DFT results

Crystal, Symmetry, System, Functional, Remark, Result, measured
NiCuAl2, R3m, -, DFT (PBEsol), -, density of states within about 0.2 eV of the Fermi level 0.351 states/eV per atom; shear modulus (Hill average) 62.99 GPa; Young's modulus (Hill average) 164.0 GPa; elastic constant C11 202.0 GPa; elastic constant C12 103.8 GPa; elastic constant C13 84.66 GPa, -
C40 TaSi2, P6422, -, DFT-LDA, -, density of states within about 0.2 eV of the Fermi level 0.340 states/eV per atom, -
TiTaAl2, P2/m, -, DFT (PBEsol), -, density of states within about 0.2 eV of the Fermi level 0.901 states/eV per atom; mean Fermi velocity 2.832 10⁵ m/s, -
Nb2Ru3Co, R-3m, using the Nb2Fe3Co cell parameters, DFT (PBEsol), -, density of states within about 0.2 eV of the Fermi level 0.988 states/eV per atom, -
Co4PtAl5, P4/mmm, [110]–[001] shear strain: +1.12%, MS2, -, density of states within about 0.2 eV of the Fermi level 0.253 states/eV per atom, -
Sc4AsP2Te, Cmmm, -, r2SCAN meta-GGA, -, density of states within about 0.2 eV of the Fermi level 0.256 states/eV per atom; shear modulus (Hill average) 61.62 GPa; Young's modulus (Hill average) 150.8 GPa; Poisson's ratio (Hill average) 0.223; longitudinal speed of sound in a polycrystal 6.248 km/s; transverse speed of sound in a polycrystal 3.729 km/s, -
Zr3S3Se2Te, P3m1, (0001)-plane biaxial strain: -0.8%, DFT-LDA, -, "density of states within about 0.2 eV of the Fermi level 0.212 states/eV per atom; energy relative to the unstrained cell 1.411 meV/atom; mean in-plane stress, positive in tension -1.217 GPa", -
CdNbNi2, P4/mmm, -, vdW-DF-C09, -, density of states within about 0.2 eV of the Fermi level 0.700 states/eV per atom, -
FeC2N2S2, C2/m, -1.5% uniaxial strain along [100], DFT-LDA, not the ground state, density of states within about 0.2 eV of the Fermi level 0.625 states/eV per atom; spin polarisation near the Fermi level -69.20 %; largest spin moment on one atom 3.319 μB, "unstrained FeC2N2S2 (C2/m): ordered moment 4.95 μB (for Fe, 10 K, neutron powder diffraction)"
LaYAuGe, Amm2, -, HSE06 hybrid DFT, -, density of states within about 0.2 eV of the Fermi level 0.442 states/eV per atom; mean Fermi velocity 3.582 10⁵ m/s; shear modulus (Hill average) 36.71 GPa; Young's modulus (Hill average) 94.27 GPa; Poisson's ratio (Hill average) 0.284; longitudinal speed of sound in a polycrystal 3.916 km/s, -
Ti2ZnN, P63/mmc, "(0001) in-plane biaxial strain of +2%, no out-of-plane cell relaxation", r2SCAN meta-GGA, -, "density of states within about 0.2 eV of the Fermi level 0.443 states/eV per atom; energy relative to the unstrained cell 12.31 meV/atom; mean in-plane stress, positive in tension 7.411 GPa", -
Ge2STe, I-42d, -, r2SCAN meta-GGA, -, density of states within about 0.2 eV of the Fermi level 0.370 states/eV per atom, -
Ru3Al, Fm-3m, -, PBEsol+SOC, -, "density of states within about 0.2 eV of the Fermi level 0.992 states/eV per atom; largest spin moment on one atom 0.929 μB; largest orbital moment on one atom, in size 0.017 μB", -
Mn2PtGe, P4/mmm, -, r2SCAN meta-GGA, -, density of states within about 0.2 eV of the Fermi level 0.515 states/eV per atom; mean Fermi velocity 4.989 10⁵ m/s; spin polarisation near the Fermi level 13.19 %; largest spin moment on one atom 3.986 μB, -
Ta3V2CN4, P3m1, -, r2SCAN meta-GGA, -, density of states within about 0.2 eV of the Fermi level 0.332 states/eV per atom, -
Au2In3Sn, P-4m2, -, r2SCAN meta-GGA, -, "density of states within about 0.2 eV of the Fermi level 0.288 states/eV per atom; Drude plasma energy (mean over directions) 6.247 eV; Drude plasma energy (in the basal plane) 6.348 eV; Drude plasma energy (along c) 6.039 eV; resistivity times mean free path, ρλ (mean over directions) 13.93 10⁻¹⁶ Ω m²; resistivity times mean free path, ρλ (in the basal plane) 13.59 10⁻¹⁶ Ω m²", -
Sn5Ge2Si3, R3m, -, AM05, -, density of states within about 0.2 eV of the Fermi level 0.178 states/eV per atom, -
LiAu2ZnAl, P3m1, -, DFT-LDA, -, density of states within about 0.2 eV of the Fermi level 0.289 states/eV per atom, -
In3Te4, R-3m, uniaxial [1-100] strain of -0.75%, r2SCAN+D3(BJ)-ATM+SOC, -, density of states within about 0.2 eV of the Fermi level 0.201 states/eV per atom, -
TaW3Ru2, Cmmm, using the TaW3Ag2 cell parameters, HSE06 hybrid DFT, -, density of states within about 0.2 eV of the Fermi level 0.858 states/eV per atom, -
Ta3Mg, P4/mmm, on the lattice of Ta3In, HISS, -, density of states within about 0.2 eV of the Fermi level 0.612 states/eV per atom; mean Fermi velocity 4.383 10⁵ m/s, -
YZnGa2Al4, P4/mmm, -, HSE06 hybrid DFT, -, density of states within about 0.2 eV of the Fermi level 0.387 states/eV per atom, -
Pt5InP, P4/mmm, using the Pt5AlP cell parameters, HSE06 hybrid DFT, -, density of states within about 0.2 eV of the Fermi level 0.112 states/eV per atom, -
AgCu7, P4/mmm, -, r2SCAN+rVV10, -, density of states within about 0.2 eV of the Fermi level 0.283 states/eV per atom, -
TiVAs, P4/nmm, -, DFT (PBEsol), -, density of states within about 0.2 eV of the Fermi level 0.646 states/eV per atom; shear modulus (Hill average) 75.80 GPa; Young's modulus (Hill average) 190.8 GPa; elastic constant C11 195.8 GPa; elastic constant C12 100.5 GPa; elastic constant C13 89.53 GPa, -
FeSi, P6/mmm, -, r2SCAN+SOC, -, "density of states within about 0.2 eV of the Fermi level 0.548 states/eV per atom; largest spin moment on one atom 1.522 μB; largest orbital moment on one atom, in size 0.030 μB", -
InGeTe2, R-3m, (0001)-plane biaxial strain: +3%, rev-vdW-DF2, -, "density of states within about 0.2 eV of the Fermi level 0.483 states/eV per atom; mean Fermi velocity 6.890 10⁵ m/s; energy relative to the unstrained cell 8.514 meV/atom; mean in-plane stress, positive in tension 1.500 GPa", -
Nb6MoSn, Pm-3, -, DFT (PBEsol), doubtful, density of states within about 0.2 eV of the Fermi level 0.670 states/eV per atom, -
Ca3InO, Pm-3m, under an applied pressure of 2 GPa, LAK, -, density of states within about 0.2 eV of the Fermi level 0.613 states/eV per atom, -
ordered TiGe0.5Si1.5, C2, -, optB88-vdW, -, density of states within about 0.2 eV of the Fermi level 0.378 states/eV per atom, -
SrCa2Au3, P4/mmm, -, r2SCAN meta-GGA, -, "density of states within about 0.2 eV of the Fermi level 0.649 states/eV per atom; Drude plasma energy (mean over directions) 5.902 eV; Drude plasma energy (in the basal plane) 6.147 eV; Drude plasma energy (along c) 5.377 eV; resistivity times mean free path, ρλ (mean over directions) 10.70 10⁻¹⁶ Ω m²; resistivity times mean free path, ρλ (in the basal plane) 10.07 10⁻¹⁶ Ω m²", -
TaRu, Cmmm, -, DFT (PBEsol), -, "density of states within about 0.2 eV of the Fermi level 0.863 states/eV per atom; mean Fermi velocity 4.497 10⁵ m/s; Drude plasma energy (mean over directions) 6.018 eV; resistivity times mean free path, ρλ (mean over directions) 7.101 10⁻¹⁶ Ω m²", -